Calculated properties

When InS₃Sc₆ in P2₁/m, monoclinic is calculated with r2SCAN, the average Bader charge of Sc is 1.22 e, the average Bader charge of In is -1.89 e and the average Bader charge of S is -1.81 e.

We ran r²SCAN+rVV10 on Ba₃BiLaS₆ in R3̄c, rhombohedral and found that its Ba 5p PDOS per atom integrated over occupied states is 6.0, its occupied Ba 5p band center relative to the valence band maximum is -12.40 eV, its La 5d PDOS per atom integrated over occupied states is 1.8, its La 4f PDOS per atom integrated over occupied states is 0.2, its occupied La 4f band center relative to the valence band maximum is -1.46 eV and its Bi 6s PDOS per atom integrated over occupied states is 1.9.

We ran r2SCAN on BiGe₃Sc₈Te₄ in R3̄m, rhombohedral and found that its product of resistivity and electron mean free path along the least favourable axis is 42.5 ×10⁻¹⁶ Ω m².

When KC₃O₅N₄H in P1̄, triclinic is calculated with r2SCAN, the average electron effective mass is 15.00 mₑ.

When AsCl₄P₃Sr₈ in R3̄m, rhombohedral is calculated with HSE06, the calculated SOC-corrected band gap is 2.05 eV.

We ran r²SCAN+U+rVV10 on Fe2ZrI8 in C2/m and found that its Fe 3d PDOS per atom integrated over occupied states is 6.3, its occupied Fe 3d band center relative to the valence band maximum is -4.29 eV, its Zr 4d PDOS per atom integrated over occupied states is 2.7, its I 5p PDOS per atom integrated over occupied states is 5.3 and its occupied I 5p band center relative to the valence band maximum is -1.75 eV.

We ran r²SCAN+U+rVV10 on CuI₆KSb in C2, monoclinic and found that its Sb 5p PDOS per atom integrated over occupied states is 2.6, its I 5p PDOS per atom integrated over occupied states is 5.3 and its EF-referenced center of mass of the occupied I 5p partial DOS is -2.06 eV.

When Cu₃RuZn₄ in P4/mmm, tetragonal is calculated with r2SCAN, the bulk modulus B is 150 GPa.

When Ca₃Cu₇Pd₂ in R3̄m, rhombohedral is calculated with r2SCAN, the interband part of Im ε(ω) at a photon energy of 3 eV is 8.0 and the interband part of Im ε(ω) at a photon energy of 5 eV is 4.7.

When BaO₅Se₂ in C2/c, monoclinic is calculated with r²SCAN+rVV10, the Vzz at the Ba nucleus is 7.56 ×10²¹ V/m², the η of the EFG at Ba is 0.76, the Ba NQCC (absolute value) is 43.2 MHz, the position of the highest-frequency peak in the barium NQR spectrum is 23.5 MHz, the Vzz at the Se nucleus is -38.6 ×10²¹ V/m² and the η of the EFG at Se is 0.61.

When MnO₆Ti₂Zn in R3, rhombohedral is calculated with r²SCAN+U, the O 2p PDOS per atom integrated over occupied states is 5.0 and the occupied O 2p band center relative to the valence band maximum is -3.60 eV.

We ran r²SCAN+rVV10 on CaBi2O(BO3)2 in Pnma and found that its C11 is 168 GPa, its C12 is 22.4 GPa, its C13 is 40.2 GPa, its C22 is 108 GPa, its C23 is 41.2 GPa and its C33 is 82.1 GPa.

When Sr5Sn4 in C2/m is calculated with r2SCAN, the C46 is 0.4 GPa.

When GaH₂O₁₀P₃ in P2₁/c, monoclinic is calculated with r2SCAN, the mean atomic volume is 11.3 Å³/atom. Experiment gives it a volume of 11.26 Å³/atom (diffraction).

When NbV₃W₂ in Cmmm, orthorhombic is calculated with r2SCAN, the CIE 1976 lightness is 80, the CIE a* is -1, the CIE 1976 b* coordinate is 1 and the colour coordinate C* (CIELAB) is 1.

We ran r²SCAN+U on TlNiCl3 in P63/mmc and found that its ΘCW is -31 K.

When Ba2ZnAlF9 in Pnma is calculated with r2SCAN, the effective electron mass in the b direction is 0.54 mₑ, the electron effective mass me* along the c direction is 0.56 mₑ and the conduction-band effective mass along a is 0.61 mₑ.

When I₆UV in C2/m, monoclinic is calculated with r²SCAN+U+rVV10, the U 6d PDOS per atom integrated over occupied states is 2.4, the U 5f PDOS per atom integrated over occupied states is 2.9, the occupied U 5f band center relative to the valence band maximum is -0.60 eV, the V 3d PDOS per atom integrated over occupied states is 3.7, the occupied V 3d band center relative to the valence band maximum is -1.07 eV and the I 5p PDOS per atom integrated over occupied states is 5.2.

We ran r2SCAN on IrSr₂Zn₂ in C2/m, monoclinic and found that its calculated SOC-corrected band gap is 0.00 eV.

We ran r2SCAN on AlAu₆Mg₈ in R3̄, rhombohedral and found that its ωp is 4.81 eV, its root-mean-square Fermi velocity is 7.13 ×10⁵ m/s, its λ × ρ0 is 16.6 ×10⁻¹⁶ Ω m², its minimum unscreened plasma frequency is 4.11 eV, its largest principal value of ωp is 5.12 eV and its electrical resistivity times electron mean free path (ρ·λ) for transport along the best axis is 15.4 ×10⁻¹⁶ Ω m².

We ran r2SCAN on GaGeIr₂La in P4/nmm, tetragonal and found that its NN Ir–Ge separation is 2.49 Å, its NN Ir–Ga separation is 2.55 Å and its NN La–Ir separation is 3.21 Å.

When S₂SeSn₃ in Immm, orthorhombic is calculated with HSE06, the calculated band gap Eg is 0.00 eV.

We ran r²SCAN+U on Mg₃₀MnO₃₂Zn in P4/mmm, tetragonal and found that its mean atomic volume is 9.4 Å³/atom.

When CaAg3F12 in R-3c is calculated with r2SCAN, the total magnetic moment per atom is 0.06 μB per atom.